Calculated properties

formula; symmetry; theory; result; experimental value
trigonal La2GeI2; P-3m1, trigonal; r2SCAN+rVV10; "hole mass in the heaviest direction 20.17 mₑ; holes' distance to the next band at their edge 0.00 eV; electrons' least distance to the next band, among the states near their edge 1.63 eV; holes' least distance to the next band, among the states near their edge 0.00 eV; distance from the electrons' edge to the other spin's 0.00 eV; distance from the holes' edge to the other spin's 0.00 eV"; -
α-SnSe; -; r2SCAN; "hole mass in the heaviest direction 0.89 mₑ; holes' distance to the next band at their edge 0.42 eV; electrons' least distance to the next band, among the states near their edge 0.61 eV; holes' least distance to the next band, among the states near their edge 0.00 eV; mean mass of the heavier carrier 0.46 mₑ"; hole mass = 0.35 m_e (photoemission)
ThWO4(TeO3); P21/c; r2SCAN; "hole mass in the heaviest direction 2.99 mₑ; holes' distance to the next band at their edge 0.51 eV; electrons' least distance to the next band, among the states near their edge 0.00 eV; holes' least distance to the next band, among the states near their edge 0.19 eV; distance from the electrons' edge to the other spin's 0.00 eV; distance from the holes' edge to the other spin's 0.00 eV"; -
monoclinic Cd2Ge3O8; C2/m, monoclinic; r2SCAN; "hole mass in the heaviest direction 32.44 mₑ; holes' distance to the next band at their edge 0.37 eV; electrons' least distance to the next band, among the states near their edge 3.83 eV; holes' least distance to the next band, among the states near their edge 0.25 eV; distance from the electrons' edge to the other spin's 0.00 eV; distance from the holes' edge to the other spin's 0.00 eV"; -
monoclinic Na2AgSbS3; P21/m, monoclinic; r2SCAN; "hole mass in the heaviest direction 3.94 mₑ; holes' distance to the next band at their edge 0.18 eV; electrons' least distance to the next band, among the states near their edge 0.00 eV; holes' least distance to the next band, among the states near their edge 0.00 eV; distance from the electrons' edge to the other spin's 0.00 eV; distance from the holes' edge to the other spin's 0.00 eV"; -
rhombohedral PbO; R3m, rhombohedral; r2SCAN; "hole mass in the heaviest direction 0.494 mₑ; holes' distance to the next band at their edge 2.65 eV"; -
vacancy-ordered double perovskite K2PdCl6; -; r2SCAN+rVV10; "hole mass in the heaviest direction 1.73 mₑ; holes' distance to the next band at their edge 0.00 eV; electrons' least distance to the next band, among the states near their edge 0.91 eV; holes' least distance to the next band, among the states near their edge 0.00 eV; greatest mass of either carrier in any direction 1.73 mₑ; greater of the two carriers' density-of-states masses 6.96 mₑ"; -
hexagonal MnSe; P63/mmc, hexagonal; r2SCAN+rVV10; "hole mass in the heaviest direction 0.64 mₑ; holes' distance to the next band at their edge 0.00 eV; electrons' least distance to the next band, among the states near their edge 0.14 eV; holes' least distance to the next band, among the states near their edge 0.00 eV"; -